Compound & Symmetry & System & Functional & Mean atomic volume [Å³/atom] & lab value \\
\hline
ZrV$_{2}$CrC$_{4}$ & R3m & - & PBEsol & 9.5 & - \\
FeMnPtAu$_{5}$ & Pmm2 & - & r2SCAN & 16.5 & - \\
Co$_{7}$Ni$_{2}$Cu & P3m1 & -2.4% [0001] uniaxial strain & r2SCAN & 10.6 & - \\
YCuGa & C2/m & - & HSE12s+SOC & 19.4 & - \\
PdPt$_{3}$Si$_{4}$ & P$\bar{1}$ & -4.5% [100] uniaxial strain & r2SCAN & 14.8 & - \\
CuCr$_{4}$AlSe$_{8}$ & F$\bar{4}$3m & +1% [110] uniaxial strain & PBEsol & 20.0 & - \\
ordered Ga$_{0.75}$Al$_{0.25}$As$_{0.75}$Sb$_{0.25}$ & R3m & under biaxial strain of +2.4% in the (0001) plane & HSE06 & 25.3 & - \\
BaPbSeTe & R3m & - & r2SCAN & 36.1 & - \\
Ir$_{7}$Ag & Fm$\bar{3}$m & - & r²SCAN+rVV10 & 14.4 & - \\
Hf$_{4}$MnCu & P4/mmm & - & PET-OMat-S (machine-learned potential) & 18.3 & - \\
BaMoSe$_{4}$ & I4$_{1}$/a & - & r2SCAN & 32.5 & - \\
RuIrO$_{4}$ & Cmmm & +3% [010] uniaxial strain & PET-OMat-S (machine-learned potential) & 11.0 & - \\
Pd$_{3}$Te$_{8}$ & R$\bar{3}$ & 4 GPa & MS0 & 23.2 & - \\
Sr$_{3}$PbCu$_{2}$O$_{6}$ & P$\bar{1}$ & P$\bar{1}$ atomic arrangement with 44% mixed pairs & PBEsol & 14.3 & - \\
ZrNbC2 & P-6m2 & at 5 GPa & MACE-MPA-0 (machine-learned potential) & 11.8 & - \\
CrRu$_{2}$ & C2/m & under biaxial strain of +1.2% in the (001) plane & PBEsol & 12.9 & - \\
PtPd$_{3}$Ge$_{2}$ & P$\bar{6}$m2 & - & N12 & 14.8 & - \\
ilmenite-type CdTiO$_{3}$ & - & - & PBEsol & 11.8 & volume = 11.85 Å³/atom (diffraction) \\
GaAl$_{4}$N$_{2}$As$_{3}$ & I$\bar{4}$m2 & 6 GPa & r²SCAN-L & 16.0 & - \\
ordered EuZnGe$_{0.5}$Sn$_{0.5}$ & P$\bar{6}$m2 & - & PBEsol & 22.7 & - \\
trirutile MgTa$_{2}$O$_{6}$ & - & +3% [110] uniaxial strain & r2SCAN & 11.7 & unstrained MgTa2O6 (P42/mnm): volume = 11.38 Å³/atom (diffraction) \\
YSc$_{2}$Al$_{2}$N$_{5}$ & R3m & - & LAK & 11.0 & - \\
ordered Hf$_{0.75}$Ti$_{0.25}$O$_{2}$ & R$\bar{3}$m & - & MACE-MPA-0+D3(BJ) (machine-learned potential) & 10.3 & - \\
RaCrS$_{2}$ & P4/nmm & under biaxial strain of +3% in the (001) plane & PBEsol & 25.2 & - \\